First-principles data

HSE06 gives Ag_Mo in trigonal dimolybdenum carbide (P-31m) (1 out of 18) a D(E) averaged from about 0.4 eV below to about 0.4 eV above EF of 0.425 states/eV per atom.
r2SCAN gives a freestanding sheet of trigonal vanadium(III) chloride (P-31m) (1L) a magnetization M of 0.5 μB/atom.
HISS predicts that a (100) film of Nb3W4Mo4 (about 14 Å thick (on the ordered crystal's own axes), with Ta for the outermost W) has a D(E) averaged from about 0.2 eV below to about 0.2 eV above EF of 0.690 states/eV per atom.
LDA gives the (11-20) surface plane of rhombohedral CuLa2Si (R3m) (t_film = 6.3 Å) (remark: doubtful: it includes the strain energy of another functional's geometry) a surface energy γ of 1.2 J/m^2.
PET-MAD-S 1.6 (machine-learned potential) predicts that V_Si^0 (site 3 of 4) in monoclinic Sn2Si4C3Ge3 (Pm) (relative to the pure elements, supercell of 24 atoms) has an E_f of 0.0 eV.
Measurements on bulk AgGaTe2 (chalcopyrite, I-42d) find a band gap of 1.32 eV (298 K, direct). HSE06 gives the (100) surface plane of monoclinic silver gallium telluride (P21/c) (t_film = 7.6 Å) a calculated band-gap energy of 2.3 eV.
PBEsol gives the (110) surface plane of cubic SnNiPdTi (F-43m) (t_film = 6.6 Å) a vacuum work function of 4.5 eV.
r2SCAN+rVV10 gives Hf substituting for Ta (site 1 of 2) in 4Hc-TaSe2 (P63mc) (1 in 16) (remark: doubtful: the cells may differ in a second way, such as a distortion that only some of them made, so their differences needn't come from the stated change) a D(E) averaged from about 0.4 eV below to about 0.4 eV above EF of 0.545 states/eV per atom.
PBEsol predicts that rhombohedral Al3InPAs3 (R3m) has an atomic volume of 23 Å3/atom.
PET-OMAD-S (machine-learned potential) predicts that the (101) surface of TlSe-type KInS2 (I4/mcm) (12.6 Å film) has a surface energy γ of 0.5 J/m^2.
MS1 gives V_Rh^0 in tetragonal In2PtRhBa (P4/nmm) (30 atoms per supercell) a D(E) averaged from about 0.4 eV below to about 0.4 eV above EF of 0.511 states/eV per atom.
PBEsol gives C_i^0 in tetragonal Pt2YGe2 (P4/nmm) (30 atoms per supercell) a largest host-atom relaxation distance of 0.265 Å.
HSE06 predicts that the (100) surface plane of orthorhombic CuFrO (Cmcm) (t_film = 6.1 Å) has a calculated band-gap energy of 1.6 eV.
mTASK predicts that the (11-20) surface plane of rhombohedral hafnium(IV) nitride (R-3m) (t_film = 8.5 Å) has an E_vac − E_CBM of 0.3 eV.
r2SCAN+rVV10 predicts that the (100) surface plane of tetragonal AlZnFe2 (I-4m2) (t_film = 7.2 Å) has a surface energy γ of 2.2 J/m^2.
r2SCAN gives Hg_Zn (next to 12 Zn) in cubic Zn7Ta (Fm-3m) (1 out of 28) a D(E) averaged from about 0.4 eV below to about 0.4 eV above EF of 0.302 states/eV per atom.
r2SCAN-L gives tetragonal magnesium silver antimonide (I-4c2) (remark: doubtful: it includes the strain energy of another functional's geometry) a formation energy from the elements of -0.2 eV/atom.
r2SCAN+D3(BJ) gives rhombohedral tantalum ditelluride (R3m) a D(E) averaged from about 0.2 eV below to about 0.2 eV above EF of 0.857 states/eV per atom and an average electron speed at the Fermi level of 2.758 10⁵ m/s.
LDA gives the (101) surface plane of cristobalite-type germanium dioxide (P41212) (t_film = 4.1 Å) a VBM depth below vacuum of 8.5 eV.
optB88-vdW gives orthorhombic calcium iridate (Cmcm) a D(E) averaged from about 0.4 eV below to about 0.4 eV above EF of 0.548 states/eV per atom and a maximum site-projected spin moment of 0.000 μB.
Measurements on undoped Mo3Ni2O8 (polar hexagonal A2Mo3O8 (kamiokite type), P63mc) find a band gap of 1.7 eV (single crystal, optical transmittance). r2SCAN gives Ga_Ni (4-fold site) in hexagonal Mo3Ni2O8 (P63mc) (1 out of 4) (remark: doubtful: the moment doesn't fit the electron count, so bands are partly filled on this k-mesh) a calculated largest energy gap near the Fermi level of 1.260 eV and a calculated electronic gap between occupied and empty levels of 0.000 eV.
r2SCAN+SOC predicts that Cl_Te in kesterite ZnCu2GeTe4 (1 out of 16) (remark: doubtful: it includes the strain energy of another functional's geometry) has a substitutional energy of -0.4 eV.
r2SCAN+D3(BJ) predicts that the (010) surface plane of orthorhombic ZnBeS2 (Pmc21) (t_film = 18.8 Å) has a VBM depth below vacuum of 6.2 eV.
HSE06 predicts that orthorhombic V5Ti (Cmmm) has a calculated band-gap energy of 0.0 eV.